Computed values

With PBEsol, we obtain for Rb₂Li₂ThO₄ in C2/m, monoclinic (+2.25% (010) biaxial strain, out-of-plane dimension fixed) (remark: without LO-TO splitting) a top zone-centre optical mode of 546 cm^-1. With MACE-MPA-0 (machine-learned potential), we obtain for MgSc₂ZrN₄ in I-42m, tetragonal (remark: without LO-TO splitting) a top zone-centre optical mode of 632 cm^-1. With r2SCAN, we obtain for Ti2Rh in I4/mmm (-1% uniaxial strain along [001]) (remark: without LO-TO splitting) a top zone-centre optical mode of 354 cm^-1. Calculations on KLa₂NbO₆ in C2/m, monoclinic (+2% (001) biaxial strain, out-of-plane dimension fixed) with PET-MAD-S 1.6 (machine-learned potential) (remark: without LO-TO splitting) yield a top zone-centre optical mode of 751 cm^-1. With r2SCAN, we obtain for γ-Y2Si2O7 in P21/c (remark: without LO-TO splitting) a top zone-centre optical mode of 1126 cm^-1. With LDA, we obtain for AgAlS₂ in P-4m2, tetragonal (under 1.5 GPa) (remark: without LO-TO splitting) a top zone-centre optical mode of 470 cm^-1. Calculations on KLaTi2O6 in C2/m (-2% uniaxial strain along [010]) with r2SCAN (remark: without LO-TO splitting) yield a top zone-centre optical mode of 830 cm^-1. Calculations on SrCaMgPAs in Cmc2₁, orthorhombic (under 0.5 GPa) with HSE06 (remark: without LO-TO splitting) yield a top zone-centre optical mode of 341 cm^-1. With MACE-MPA-0 (machine-learned potential), we obtain for YCd₂SbO₆ in R3, rhombohedral (sheared by +1.5% between the [0001] and [11-20] axes) (remark: without LO-TO splitting) a top zone-centre optical mode of 669 cm^-1. With PBEsol, we obtain for IrNi2GaB in P4/mmm (remark: without LO-TO splitting) a top zone-centre optical mode of 716 cm^-1. With PBEsol, we obtain for Mg3GaN3 in P4/mmm (remark: without LO-TO splitting) a top zone-centre optical mode of 799 cm^-1. Calculations on HfZrS₂Se₂ in Cm, monoclinic (uniaxially strained by +1% along [010]) with HSE06+D3 (remark: without LO-TO splitting) yield a top zone-centre optical mode of 313 cm^-1. Calculations on MoPd4 in I4/m (+3% biaxial strain in the (001) plane) with PBEsol (remark: without LO-TO splitting) yield a top zone-centre optical mode of 210 cm^-1. With PBEsol, we obtain for In₂GaAlO₆ in P-6m2, hexagonal (+0.8% (0001) biaxial strain) (remark: without LO-TO splitting) a top zone-centre optical mode of 722 cm^-1. With PBEsol, we obtain for Cs2CaCd2Te4 in C2/m (remark: without LO-TO splitting) a top zone-centre optical mode of 190 cm^-1. Calculations on 3R-TaS₂ (uniaxially strained by -3% along [0001]) with optPBE-vdW (remark: without LO-TO splitting) yield a top zone-centre optical mode of 390 cm^-1. As measured, unstrained TaS2 (2H, P63/mmc) has a highest zone-centre phonon of 404 cm⁻¹ (single crystal, 300 K, Raman spectroscopy). With AM05, we obtain for cubic antiperovskite Sr₃SnO (uniaxially strained by +1.6% along [001]) (remark: without LO-TO splitting) a top zone-centre optical mode of 247 cm^-1. With HSE06, we obtain for CsHS in P2₁/m, monoclinic (remark: without LO-TO splitting) a top zone-centre optical mode of 2684 cm^-1. With r2SCAN, we obtain for YLu₃Zr₂P₆ in Amm2, orthorhombic (+0.75% (010) biaxial strain) (remark: without LO-TO splitting) a top zone-centre optical mode of 347 cm^-1. With r2SCAN, we obtain for LuBS₃ in C2/m, monoclinic (same cell size and shape as LaBS₃) (remark: without LO-TO splitting) a top zone-centre optical mode of 670 cm^-1. With r2SCAN, we obtain for Ga₂Al₃P₃As₂ in R3m, rhombohedral (+0.5% (0001) biaxial strain) (remark: without LO-TO splitting) a top zone-centre optical mode of 453 cm^-1. Calculations on Mg₆IrRh₂Cu₃ in C2/m, monoclinic (under 6 GPa) with PET-OMAD-S (machine-learned potential) (remark: without LO-TO splitting) yield a top zone-centre optical mode of 372 cm^-1. With PET-OMAD-S (machine-learned potential), we obtain for WSi in P4/nmm, tetragonal (uniaxially strained by +2% along [100]) (remark: without LO-TO splitting) a top zone-centre optical mode of 371 cm^-1. Calculations on KIrSe₂ in R3m, rhombohedral with rev-vdW-DF2 (remark: without LO-TO splitting) yield a top zone-centre optical mode of 216 cm^-1.